First-principles data

Compound, Space group, Case, Functional, Calculated E_gap [eV], experimental value
PbFCl-type zirconium oxysulfide, -, ε_biax = +0.75% in the (001) plane, HSE06@PBE, 1.94, -
ordered Mg0.75Cd0.25F2, Pmmm, lattice fixed to that of Mg3ZnF8, GLLB-SC, 8.76, -
KBiTi2O6, P4/mmm, lattice fixed to that of KBiZr2O6, PBEsol, 1.50, "unstrained K0.5Bi0.5TiO3 (alloy, P4mm): optical gap 3.01 eV (ceramic, direct, (αhν)^2 plot, UV-visible Tauc plot)"
Pt2ZnCoO4, P2/m, -, PBE+rVV10L, 0.00, -
HfZrGe2O8, C222, -, PBE+U, 3.11, -
GaAl2As2P, Cm, -, HSE06@PBE, 2.12, -
HfTiSiGeTe8, -, two-dimensional crystal, HSE06, 1.16, -
HfCo4Al8, I4/mmm, -, PBE, 0.00, -
hexagonal lanthanum oxysulfide, P-3m1, "+1.5% biaxial strain in (0001), no Poisson relaxation", LDA (VWN), 2.83, -
Cd2GaTaAs4, Pmm2, -, rev-vdW-DF2, 0.00, -
CaZnO2, P-4m2, ε_biax = -0.75% in the (001) plane, PBE, 1.49, -
Pb2ZrTiO6, P4/mmm, at 12 GPa, HSE06, 2.79, -
GeSi5, Pmma, -, GW (G0W0 from PBE), 1.03, -
corundum-type indium oxide, R-3c, ε_biax = +2% in the (0001) plane, PBE, 0.72, "unstrained In2O3 (corundum (α), R-3c): optical gap 3.7 eV"
In2B2PAs3, R3m, -, PBE+D3(BJ), 0.00, -
Al4C2TeSe, R3m, -, PBEsol, 0.00, -
ZrHf3Si2Ge2, Pmm2, under an applied pressure of 12 GPa, PBE, 0.00, -
Na2LiCo3O6, C2/m, ε_biax = +1.5% in the (001) plane, PBE, 0.80, -
ordered In0.5Ga0.5N, P3m1, ε_biax = -1% in the (10-10) plane, GLLB-SC, 1.10, "In0.5Ga0.5N (alloy, wurtzite, P63mc): band gap 1.75 eV (film, 295 K, optical absorption)"
indium niobate, P-4m2, under an applied pressure of 4 GPa, LDA, 1.97, -
MgCu2, Fd-3m, at 20 GPa, PBEsol, 0.00, "MgCu2 (Fd-3m) at ambient pressure: band gap 0 eV (a metal, no gap)"
Zr3VO8, Pm-3m, under an applied pressure of 8 GPa, PBEsol, 0.00, -
RuCo, R-3m, -, PBE, 0.00, -
double perovskite Cs2AgInF6, Fm-3m, "+3% uniaxial strain along [001], other dimensions held", r²SCAN, 2.58, -